First-principles data

ZnIn2Te4 (I-4), on the r2SCAN+rVV10 structure; DD-r2SCANH with spin-orbit coupling; calculated minimum vertical gap between the valence and conduction bands: 1.64 eV; vs experiment: smallest direct gap = 1.87 eV (reflectivity)
K₃SmAs₂S₈ (C2/c); revPBE (remark: 4f levels left out); calculated minimum vertical gap between the valence and conduction bands: 1.94 eV; vs experiment: band gap = 2.2 eV (UV/vis/NIR spectroscopy)
AlSb (F4̄3m), lattice parameters and atomic positions from r2SCAN+rVV10; B3LYP; calculated minimum vertical gap between the valence and conduction bands: 2.58 eV; vs experiment: smallest direct gap = 2.22 eV (zincblende, 298 K, electroreflectance)
Tm2S3 (Ia-3); HSE06+D3 (remark: 4f levels left out); calculated minimum vertical gap between the valence and conduction bands: 3.08 eV
rutile SnO2 (P42/mnm); PBE0; calculated minimum vertical gap between the valence and conduction bands: 3.65 eV; vs experiment: band gap = 3.6 eV (bulk)
macedonite (PbTiO₃), with r2SCAN cell and atomic positions; r2SCANh; calculated minimum vertical gap between the valence and conduction bands: 3.96 eV
Hg7InS6Cl5 (P-1), on the r2SCAN structure; HSE06 with spin-orbit coupling; calculated minimum vertical gap between the valence and conduction bands: 2.52 eV
Sr₅Nb₄O₁₅ (P3̄c1); DFT-HSE06; calculated minimum vertical gap between the valence and conduction bands: 4.50 eV; vs experiment: band gap = 4.04 eV (powder, diffuse reflectance onset)
Ag2WO4 (Pnn2); HSE06+D3; calculated minimum vertical gap between the valence and conduction bands: 3.38 eV; vs experiment: optical gap = 3.22 eV (at an unstated temperature, on a commercial sample)
Rb₃Sb₂Br₉ (P3̄m1); DFT-PBE; calculated minimum vertical gap between the valence and conduction bands: 1.94 eV; vs experiment: optical gap = 2.48 eV (at an unstated temperature)
LaSbS₂Br₂ (P2₁/c); DFT-HSE06; calculated minimum vertical gap between the valence and conduction bands: 3.19 eV
α-SrSiO₃; optB88-vdW; calculated minimum vertical gap between the valence and conduction bands: 4.69 eV
rocksalt BaS (Fm3̄m), lattice parameters and atomic positions from r2SCAN+rVV10; QSGW; calculated minimum vertical gap between the valence and conduction bands: 4.71 eV; vs experiment: smallest direct gap = 3.94 eV (NaCl type, single crystal, 2 K, direct gap at X point)
triclinic TlSbS₂, lattice parameters and atomic positions from r2SCAN+rVV10; CAM-B3LYP; calculated minimum vertical gap between the valence and conduction bands: 4.38 eV; vs experiment: smallest direct gap = 1.69 eV (300 K, reflectivity)
Ru₂Ge₃ (P4̄c2); HSE06+D3; calculated minimum vertical gap between the valence and conduction bands: 0.73 eV; vs experiment: band gap = 0.34 eV (tetragonal high-temperature phase, high-temperature phase, gap derived from resistivity, resistivity vs temperature)
ZrGeO₄ (I4₁/a); HSEsol; calculated minimum vertical gap between the valence and conduction bands: 6.02 eV
filled skutterudite CeRu₄P₁₂, with r2SCAN cell and atomic positions; LC-ωPBE; calculated minimum vertical gap between the valence and conduction bands: 3.54 eV; vs experiment: optical gap = 0.2 eV (filled skutterudite, optical)
Th3P4-type Zr₃N₄; DFT (LDA); calculated minimum vertical gap between the valence and conduction bands: 0.79 eV; vs experiment: band gap = 1.6 eV (cubic (c-Zr3N4))
monoclinic HfO₂ (P2₁/c), with r2SCAN cell and atomic positions; DD-RSH-CAM with spin-orbit coupling; calculated minimum vertical gap between the valence and conduction bands: 6.85 eV; vs experiment: smallest direct gap = 5.61 eV (monoclinic, powder, 300 K, diffuse reflectance)
Cs2Ba3(P2O7)2 (P212121), on the r2SCAN structure; mTASK; calculated minimum vertical gap between the valence and conduction bands: 8.62 eV
orthorhombic SrHfO₃ (Pnma); DFT-HSE06; calculated minimum vertical gap between the valence and conduction bands: 5.85 eV; vs experiment: SrHfO3 (Pnma): band gap = 6.1 eV (film, spectroscopic ellipsometry)
CsCuS₆ (P1̄); SCAN; calculated minimum vertical gap between the valence and conduction bands: 1.28 eV; vs experiment: band gap = 2.2 eV
Fe₂B₂O₅ (P1̄), based on the r²SCAN + U crystal structure; mBJ; calculated minimum vertical gap between the valence and conduction bands: 2.70 eV; vs experiment: band gap = 3.6 eV (absorption edge from diffuse reflectance)
KYbSiS₄ (P2₁), with r2SCAN cell and atomic positions; CAM-B3LYP; calculated minimum vertical gap between the valence and conduction bands: 4.89 eV
orthorhombic SiP (Cmc2₁); DFT-HSE06; calculated minimum vertical gap between the valence and conduction bands: 2.42 eV; vs experiment: band gap = 1.71 eV
HgCl2 (Pnma), on the r2SCAN+rVV10 structure; DFT-HSE06 (remark: it relaxed far from the starting structure); calculated minimum vertical gap between the valence and conduction bands: 4.13 eV; vs experiment: band gap = 4.4 eV
BaAl₄Se₇ (Pc), lattice parameters and atomic positions from r2SCAN+rVV10; G0W0 from r2SCAN, plus r2SCAN's shift by spin-orbit coupling; calculated minimum vertical gap between the valence and conduction bands: 4.11 eV
clausthalite (PbSe); vdW-DF-cx; calculated minimum vertical gap between the valence and conduction bands: 0.25 eV; vs experiment: smallest direct gap = 0.29 eV (rocksalt, 300 K)
orthorhombic LaGaO₃, with r2SCAN cell and atomic positions; LC-ωPBE; calculated minimum vertical gap between the valence and conduction bands: 10.97 eV; vs experiment: band gap = 4.4 eV
half-Heusler TiNiSn (F-43m); B3LYP; calculated minimum vertical gap between the valence and conduction bands: 1.94 eV
Cs₂AgSbCl₆ double perovskite (Fm3̄m), lattice parameters and atomic positions from r2SCAN+rVV10; r2SCAN0; calculated minimum vertical gap between the valence and conduction bands: 4.16 eV
Ba₃Ho₂P₄S₁₆ (Pbcn); B3LYP (remark: 4f levels left out); calculated minimum vertical gap between the valence and conduction bands: 3.87 eV